DFT results

Formula & Space group & Case & expt. & Method & Remark & Result \\
\hline
Nd$_{2}$NiO$_{4}$ & Fmmm & pressurized to 5 GPa & Nd2NiO4 (low-temperature tetragonal (LTT) Ruddlesden-Popper, P42/ncm) at ambient pressure: ordered moment 3.2 μB (powder, for Nd, 1.5 K, earlier experiment) & GGA-PBEsol & - & density of states within about 0.4 eV of the Fermi level 1.433 states/eV per atom; largest spin moment on one atom 2.903 μB \\
Hf$_{5}$ZrCN$_{5}$ & Cm & uniaxially strained by -2.4% along [001], zero transverse strain & - & r²SCAN & - & density of states within about 0.4 eV of the Fermi level 0.267 states/eV per atom; uniaxial stress, positive in tension -12.75 GPa \\
TaWMoAs$_{3}$ & P$\bar{6}$m2 & at the lattice parameters of TaWMoP$_{3}$ & - & vdW-DF-cx & - & density of states within about 0.4 eV of the Fermi level 0.407 states/eV per atom \\
NaGe$_{5}$ & P$\bar{4}$2$_{1}$m & under uniaxial strain of -1% in the [110] direction & - & DFT-LDA & - & density of states within about 0.4 eV of the Fermi level 0.195 states/eV per atom; uniaxial stress, positive in tension -1.380 GPa \\
Ni$_{8}$GeSi$_{7}$ & Pm & - & - & LAK & - & density of states within about 0.4 eV of the Fermi level 0.264 states/eV per atom \\
NbCo6Ge3Si3 & P6mm & - & - & rSCAN & - & density of states within about 0.4 eV of the Fermi level 0.546 states/eV per atom \\
ScMnSi & P$\bar{6}$2m & spin polarisation off & - & GGA-PBEsol & doubtful & density of states within about 0.4 eV of the Fermi level 1.073 states/eV per atom \\
Hf$_{3}$Zr$_{2}$TiN$_{6}$ & C2/m & uniaxially strained by +3.6% along [001], zero transverse strain & - & r²SCAN & - & density of states within about 0.4 eV of the Fermi level 0.322 states/eV per atom; uniaxial stress, positive in tension 15.02 GPa \\
W$_{2}$MoS$_{6}$O$_{3}$ & Cmmm & pressurized to 3 GPa & - & GGA-PBEsol & - & density of states within about 0.4 eV of the Fermi level 0.301 states/eV per atom \\
Ta$_{2}$NbN$_{3}$ & Imm2 & - & - & r²SCAN & - & density of states within about 0.4 eV of the Fermi level 0.107 states/eV per atom \\
AuO$_{2}$ (gold dioxide) & Fd$\bar{3}$m & - & - & TPSS & doubtful & density of states within about 0.4 eV of the Fermi level 0.861 states/eV per atom \\
NbMoS$_{2}$Se$_{2}$ & Pm & - & - & DFT-LDA & doubtful & density of states within about 0.4 eV of the Fermi level 0.498 states/eV per atom \\
PtSb$_{2}$ (platinum diantimonide) & P31m & at the lattice parameters of PtBi$_{2}$ & - & DFT-LDA & - & density of states within about 0.4 eV of the Fermi level 0.436 states/eV per atom \\
Th$_{2}$InH$_{4}$ & I4/mcm & - & - & GGA-PBEsol & - & density of states within about 0.4 eV of the Fermi level 0.285 states/eV per atom; shear modulus (Hill average) 66.26 GPa; Young's modulus (Hill average) 164.0 GPa; elastic constant C11 186.1 GPa; elastic constant C12 64.35 GPa; elastic constant C13 55.41 GPa \\
Ta$_{2}$PtNiSi$_{2}$ & P2$_{1}$/m & - & - & r2SCAN+rVV10 & - & density of states within about 0.4 eV of the Fermi level 0.412 states/eV per atom \\
RbAu$_{4}$Al$_{6}$ & P$\bar{6}$m2 & at the lattice parameters of RbAu$_{4}$In$_{6}$ & - & r²SCAN & - & density of states within about 0.4 eV of the Fermi level 0.329 states/eV per atom \\